| Crystal | Symmetry | Functional | Remark | Energy of formation [eV per atom] | expt. |
|---|---|---|---|---|---|
| RbAlTe2 | C2/c | vdW-DF3-opt1 | doubtful: it includes the strain energy of another functional's geometry | -0.80 | - |
| rhombohedral Cd1 Cu1 Mg2 S4 | R3m | PBEsol | - | -0.85 | - |
| monoclinic Bi1 Cd1 K3 Mg1 O6 | C2 | MS1 | doubtful: it includes the strain energy of another functional's geometry | -1.54 | - |
| MgZn2O3 | Cc | LDA | doubtful: it includes the strain energy of another functional's geometry | -2.14 | - |
| CsRb2LuI6 | R3 | PBEsol | - | -1.62 | - |
| tetragonal In1 Mn1 Sn1 | P4/nmm | r²SCAN | - | -0.06 | - |
| tetragonal hafnium silicate | I-4m2 | LDA | doubtful: it includes the strain energy of another functional's geometry | -3.26 | HfSiO4 (I41/amd): formation enthalpy = -2050 kJ/mol, or -3.542 eV/atom (powder, 298 K, drop solution calorimetry) |
| orthorhombic Hf1 N4 Ti1 W2 | Pmm2 | rSCAN | doubtful: it includes the strain energy of another functional's geometry | -1.09 | - |
| cubic Hf1 W4 Zr1 | F-43m | PET-OMat-S (machine-learned potential) | - | -0.14 | - |
| tetragonal Ba1 Cd1 In3 | I4mm | WC | - | -0.41 | - |
| HfCoGe2 | P4/nmm | LDA | doubtful: it includes the strain energy of another functional's geometry | -0.58 | - |
| tetragonal Ag1 Gd1 O1 | P4/nmm | MACE-MPA-0 (machine-learned potential) | - | -2.07 | - |